Computed values

CuBeAlO3 in No. 160 / r2SCAN / volume: 9 Å³ per atom
Mo in Im-3m / r2SCAN / volume: 16 Å³ per atom [experiment: volume = 15.58 Å³/atom (diffraction)]
KScBr4 in No. 14 / HSE06 / volume: 35 Å³ per atom
HgAsP in Pna21 / r²SCANh / volume: 25 Å³ per atom
Sc2PdPtBiSb in I212121 / HSE06 / volume: 22 Å³ per atom
ZnAl2GeSb4 in P2221 / r²SCAN+rVV10 / volume: 29 Å³ per atom
Ta4CrSi3 in No. 140, no spin / r2SCAN / volume: 15 Å³ per atom
MgTaVPt3Ge3 in No. 8 / r2SCAN / volume: 18 Å³ per atom
langbeinite-type Cs2Ni2Mo3O12 / r²SCAN+U / volume: 16 Å³ per atom
BeSiP2 in Pca21 / r2SCAN / volume: 17 Å³ per atom
WReB8 in P-6m2 / r2SCAN / volume: 8 Å³ per atom
ScInSb2B3N3Te6 in P3 / rev-vdW-DF2 / volume: 25 Å³ per atom
iridium(III) oxide in No. 167 / r2SCAN / volume: 11 Å³ per atom
Li7I8 in No. 8 / r²SCAN+D4 / volume: 29 Å³ per atom
rock-salt calcium sulfide in No. 225 / r2SCAN / volume: 23 Å³ per atom [experiment: volume = 23.03 Å³/atom (diffraction)]
WN2H2 in P-3m1 / rev-vdW-DF2 / volume: 8 Å³ per atom